Simulation summary

With HSE, we obtain for InScN2 [Pmn2_1, no. 31] a theoretical band gap E_g of 2.52 eV.
With PBEsol+DMFT, we obtain for Cs2SrMnI2Br4 [I4/mmm] a theoretical band gap E_g of 4.45 eV.
Calculations on BaSrPt2Ga2 [P-3m1] with r2SCAN+SOC yield a theoretical band gap E_g of 0.00 eV.
With SCC-DFTB (tight binding), we obtain for fcc elemental silver (+2% axial strain along [110] at fixed cross-section) a theoretical band gap E_g of 0.00 eV. In experiments on unstrained Ag (Fm-3m), the band gap is 0 eV (a metal, no gap).
With DD-RSH-CAM, we obtain for ZnTe [F-43m] (+1.2% uniaxial strain along [001]) a theoretical band gap E_g of 2.37 eV. As measured, unstrained ZnTe (F-43m) has a band gap of 2.26 eV.
With HSE, we obtain for Mo3NbTaW [Cmm2, no. 35] a theoretical band gap E_g of 0.00 eV.
With r²SCAN, we obtain for zircon-type lutetium orthophosphate a theoretical band gap E_g of 6.85 eV. Experiment gives LuPO4 (I41/amd) a band gap of 8.3 eV.
With HSE, we obtain for Ag3Al5 [P2/m] a theoretical band gap E_g of 0.00 eV.
Calculations on Al6N2P2SbAs [P1] with HSE (remark: doubtful) yield a theoretical band gap E_g of 0.20 eV.
Calculations on RhSc5 [C2/m, no. 12] with HSE yield a theoretical band gap E_g of 0.00 eV.
With TASK, we obtain for In5P2AsBi2 [R3m] (on the lattice of In5P2AsSb2) a theoretical band gap E_g of 0.00 eV.
With HISS+SOC, we obtain for CuPt2W [P4/mmm, no. 123] ((100) plane strained biaxially by -1.5%) a theoretical band gap E_g of 0.00 eV.
With HSE, we obtain for GaAlLa2 [Pm, no. 6] a theoretical band gap E_g of 0.00 eV.
Calculations on TaNbGa2 [Pm] with rMS-RPBEl yield a theoretical band gap E_g of 0.00 eV.
Calculations on BaGa2H2 [P-3m1] with HSE yield a theoretical band gap E_g of 0.00 eV.
With HSE, we obtain for Ca2O2Cl3 [C2/m, no. 12] (uniaxial strain ε = -1% along [100]) a theoretical band gap E_g of 0.00 eV.
Calculations on Cs2V2Br5Cl [Amm2] with BLYP+U (remark: not the ground state) yield a theoretical band gap E_g of 2.89 eV.
With HSE, we obtain for ZnHgCdMgO4 [Cm, no. 8] a theoretical band gap E_g of 1.00 eV.
Calculations on Sn3InC3N [Pm, no. 6] with HSE yield a theoretical band gap E_g of 1.36 eV.
With r2SCAN0, we obtain for Ga3PAs2 [Imm2] (on the lattice of Al3PAs2) a theoretical band gap E_g of 2.57 eV.
Calculations on Zn4YCd [P6/mmm, no. 191] with HISS yield a theoretical band gap E_g of 0.00 eV.
Calculations on PbSi7C8 [P-4m2, no. 115] with DD-RSH-CAM yield a theoretical band gap E_g of 1.58 eV.
With HSE, we obtain for SnAu [Cmcm, no. 63] a theoretical band gap E_g of 0.00 eV. Experimentally, SnAu (B8_1, P63/mmc) has a band gap of 0 eV (a metal, no gap).
With DSH, we obtain for Al2InB2N5 [Imm2, no. 44] a theoretical band gap E_g of 3.96 eV.
Calculations on Ga5PAsSb3 [Imm2] (at 1 GPa) with PBEsol+D3 yield a theoretical band gap E_g of 0.29 eV.
Calculations on GaTi2 [Immm, no. 71] with mBEEF yield a theoretical band gap E_g of 0.00 eV.
Calculations on LaVO4 (lanthanum orthovanadate) [I4_1/a, no. 88] with HSE yield a theoretical band gap E_g of 4.79 eV. In experiments on LaVO4 (monoclinic monazite, P21/c), the band gap is 3.4 eV (powder, 300 K, diffuse reflectance).
With HSE, we obtain for SnPbZnMgS4 [P2/m, no. 10] (+2.4% axial strain along [010] at fixed cross-section) a theoretical band gap E_g of 0.56 eV.
With TASK, we obtain for Bi4Sb2Se3 [P-3m1, no. 164] (keeping the Bi4As2Se3 lattice) a theoretical band gap E_g of 0.89 eV.
With r2SCAN+SOC, we obtain for LaLu3N2Se2F2 [Cm] a theoretical band gap E_g of 1.95 eV.
Calculations on CuZr2As4 [P-4m2, no. 115] ((001) plane strained biaxially by -0.75%) with OFR2 yield a theoretical band gap E_g of 0.00 eV.
With HSE12, we obtain for L12 TaIr3 [Pm-3m] (at 2 GPa) a theoretical band gap E_g of 0.00 eV.